crystal, space group, system, functional, remark, result, experiment
AlGaMnO₄, Imma, -, r2SCAN, -, magnetization M 0.00 Bohr magnetons per atom, -
Co₂LiO₂S₂, Cm, "biaxial ε_∥ = +0.8%, (001) plane", PBEsol, doubtful, density of states within about 0.4 eV of the Fermi energy 0.574 states/eV per atom, -
CuGaO₂ (copper(I) gallium oxide), Cmc2₁, "biaxially strained by +4.5% in the (010) plane, cell otherwise fixed", rev-vdW-DF2, -, "density of states within about 0.2 eV of the Fermi energy 0.381 states/eV per atom; E_strain 18.29 meV per atom; average in-plane normal stress (+ tensile, − compressive) 4.547 GPa", -
monoclinic Cr3Se4, C2/m, -, MACE-MPA-0 (machine-learned potential), -, volume 20.2 Å3/atom, -
AlB₃N₄, Imm2, external pressure of 1.5 GPa, PBE+D3(BJ), -, calculated min. direct gap 2.956 eV, -
α-lithium aluminium oxide, R3̄m, uniaxially strained by -1.5% along [0001], HSE06@PBE, -, calculated min. direct gap 8.192 eV, -
CuAu-ordered Ga2PAs, P-4m2, -, PBEsol, -, cell parameter a 3.923 Å; lattice constant c 5.550 Å; density ρ 4.770 g cm⁻³; average distance from each atom to its closest neighbor 2.388 Å, -
NiO (nickelous oxide), P4₂/mnm, lattice parameters set to ZnO values, PBEsol, -, calculated bandgap energy 0.00 eV, "unstrained NiO (Fm-3m): band gap 3.55 eV (dip-coated, fired at 400 C)"
CN₃Ti₄, C2/m, uniaxially strained by +1.6% along [100], PBEsol, -, volume 9.5 Å3/atom, -
C₃GeSn₄, R3m, -, rev-vdW-DF2, -, density ρ 6.370 g cm⁻³; average distance from each atom to its closest neighbor 2.258 Å; cell parameter a 3.711 Å; lattice constant c 38.26 Å; d_avg (Sn site to first-shell neighbours) 2.240 Å, -
Bi₂HfMgO₆, R3, -, MACE-MPA-0 (machine-learned potential), -, formation energy per atom -2.35 eV atom⁻¹, -
HfTiO4, P21/c, +1% uniaxial strain along [100], PBEsol, -, longest O–neighbour distance in the first coordination sphere 2.096 Å; average transverse strain -0.336 %, -
ordered Ge₀.₅Sn₀.₅S₀.₅Se₀.₅, R3m, -, GW (G0W0 from PBE), doubtful: the gap is so narrow that the bands may be crossed or inverted, calculated min. direct gap 0.135 eV, -
Ag3Cd, Pnnm, -, PW91, -, density of states within about 0.2 eV of the Fermi energy 0.270 states/eV per atom, -
AlGa₅N₆, P3m1, -, WC, -, formation energy per atom -0.92 eV atom⁻¹, -
θ-CuGa2, P4/mmm, +3% biaxial strain in the (001) plane, PBEsol, -, volume 15.7 Å3/atom, unstrained CuGa2 (P4/mmm): volume 15.59 Å³/atom (diffraction)
Fe₃Mn, R3̄m, -, PBEsol, -, formation energy per atom 0.06 eV atom⁻¹, -
ordered PdGe₀.₅Si₀.₅, P2₁, "biaxially strained by +1.6% in the (001) plane, cell otherwise fixed", PBEsol, -, "density of states within about 0.2 eV of the Fermi energy 0.307 states/eV per atom; E_strain 8.174 meV per atom; average in-plane normal stress (+ tensile, − compressive) 5.324 GPa", -
Se₆Sn₅Zn, R3, -, PBE, -, formation energy per atom -0.35 eV atom⁻¹, -
2H-tungsten(IV) selenide, -, "biaxial ε_∥ = +2.4%, (0001) plane", LDA, -, "E_strain 15.61 meV per atom; average in-plane normal stress (+ tensile, − compressive) 5.438 GPa", -
Au₂Si₂Y, I4/mmm, -, PBEsol, -, formation energy per atom -0.65 eV atom⁻¹, -
AlAsBN, P6̄m2, -, r2SCAN0, "doubtful: the k-mesh, or the interpolation on it, may be too coarse", calculated bandgap energy 1.83 eV, -
Li₂Mn₃NiO₈, R3̄m, "biaxial ε_∥ = +0.5%, (0001) plane", PBE, not the ground state, volume 10.0 Å3/atom, -
C (carbon), R3̄, -, GFN1-xTB (tight binding), -, volume 5.4 Å3/atom, "C (Fd-3m): volume 5.67 Å³/atom (303 K, diffraction)"